Computed values

BEEF-vdW gives orthorhombic HNiO2 [Pmn21] a R at 589 nm of 32.56 %, a refractive index n (λ = 589 nm) of 2.659, an Im(ñ) at 589 nm of 1.544, a refractive index n (λ = 193 nm) of 0.918 and an Im(ñ) at 193 nm of 1.217. DFT (r2SCAN) gives monoclinic Ag6Ge2O7 [P21] (uniaxial [001] strain of +1%) a total energy per atom referenced to zero strain of 0.113 meV/atom and a tension-positive uniaxial stress of 0.238 GPa. DD-RSH-CAM gives AlTaO4 [Cmcm] a calculated bandgap energy of 7.07 eV. r²SCAN+rVV10 gives orthorhombic iron oxide (Fe4O5) [Cmcm] (remark: not the ground state) a ΔEf of -1.52 eV/atom. AM05 gives Pb4SnSe3Te2 [I4mm] (+2% biaxial strain in the (001) plane, other dimensions held) a calculated bandgap energy of 0.55 eV. DFT (r2SCAN) gives trigonal GaB2NSb2 [P3m1] a volume per atom of 16.2 Å³ per atom. DFT-PBEsol predicts that triclinic Cu3As2O8 [P-1] (remark: not the ground state) has a volume per atom of 11.9 Å³ per atom. In experiments on Cu3As2O8 (P21/c), the volume is 11.89 Å³/atom (diffraction). DFT (r2SCAN) gives tetragonal rubidium copper carbide (RbCuC2) [P4/mmm] a volume per atom of 24.9 Å³ per atom. Experimentally, RbCuC2 (P4/mmm) has a volume of 24.47 Å³/atom (diffraction). SG4 predicts that orthorhombic Pt2RhCoAl4 intermetallic [Cmmm] has a volume per atom of 13.3 Å³ per atom. PBEsol+DMFT gives tetragonal iron platinum palladium phosphide (FePt4PdP) [P4/mmm] a calculated bandgap energy of 0.00 eV. PET-OMAD-S (machine-learned potential) gives triclinic barium selenide (Ba2Se3) [P-1] a volume per atom of 33.2 Å³ per atom. r²SCAN+D3(BJ) gives tetragonal As3Se3O2 [I4/mmm] a volume per atom of 17.7 Å³ per atom. DFT-PBEsol predicts that CaFeSb2O6 [R3] (on the lattice of CaFeBi2O6) has a highest spin magnetic moment among all atomic sites of 3.669 μ_B. PET-MAD-S 1.6 (machine-learned potential) predicts that tetragonal hafnium platinum sulfide (HfPtS4) [I41md] has a volume per atom of 20.5 Å³ per atom. PET-OMAD-S+D3(BJ) (machine-learned potential) predicts that AlO [Imm2] (-1% biaxial strain in the (010) plane) has a total energy per atom referenced to zero strain of 2.224 meV/atom and an average in-plane stress (σxx + σyy)/2 (tensile > 0) of -2.456 GPa. hybrid DFT (HSE06) gives tetragonal Au4Cu3Hg intermetallic [I4/mmm] a bulk modulus B0 of 129 GPa. DFT (LDA) gives B11 TiAg (uniaxial [110] strain of -0.8%) a mean density of states in a window of roughly ±0.2 eV centred on EF of 0.534 states/eV per atom. r²SCAN+D3(BJ) predicts that 36H-SiC [P3m1] has an electron effective mass of 0.49 m_0. Experiment gives SiC (alpha, wurtzite, P63mc) an electron mass of 0.6 m_e (300 K). HSE06@PBE predicts that monoclinic GaAl3As2P2 [Pm] has a calculated bandgap energy of 2.11 eV. r²SCAN+rVV10 predicts that Fe6C3N2 [R-3m] (at 2 GPa) has a calculated bandgap energy of 0.00 eV. r²SCAN+SOC gives orthorhombic La3CP [Cmcm] a volume per atom of 24.8 Å³ per atom. hybrid DFT (HSE06) gives tetragonal IrGa4Al intermetallic [I4/mcm] a volume per atom of 16.7 Å³ per atom. DFT (r2SCAN) gives trigonal Mg2Cd2SSe3 [P3m1] a volume per atom of 26.6 Å³ per atom. DFT (r2SCAN) gives tetragonal MnCu4Hg5 intermetallic [P4/mmm] ((001) biaxial strain, ε = -2.4%) (remark: doubtful) a total energy per atom referenced to zero strain of 7.305 meV/atom. DFT-PBEsol predicts that monoclinic vanadium molybdenum oxide (V2Mo2O7) [C2/m] has a ΔEf of -2.00 eV/atom. r²SCAN-L gives monoclinic RuAsSe [P21] ((001) biaxial strain, ε = +2%) a volume per atom of 18.6 Å³ per atom. DFT-PBEsol gives Cr3Al2B2 [Cmmm] (+2% biaxial strain in the (001) plane, other dimensions held) (remark: not the ground state) a net magnetization of 0.39 Bohr magnetons per atom. DFT-PBEsol gives cubic plutonium bismuth nitride (Pu4BiN3) [Pm-3m] (remark: doubtful) a ΔEf of -0.28 eV/atom. DFT-PBEsol predicts that monoclinic barium strontium magnesium silicide (Ba4Sr3MgSi4) [Pm] (remark: doubtful: the gap is so narrow that the bands may be crossed or inverted) has a calculated Eg^dir of 0.028 eV. DFT-PBEsol gives HfInS2 [R-3m] a mean density of states in a window of roughly ±0.2 eV centred on EF of 0.397 states/eV per atom, a mean Fermi speed of 6.249 10⁵ m/s, a G_VRH of 15.98 GPa, a VRH Young's modulus of 42.65 GPa, a stiffness matrix element C11 of 102.3 GPa and a stiffness matrix element C12 of 29.65 GPa. revTPSS predicts that PbHg2S2Se [Cmc21] has an electron effective mass of 0.88 m_0. DFT (r2SCAN) predicts that orthorhombic RuPtAl2 intermetallic [Fmm2] has a ΔEf of -0.99 eV/atom.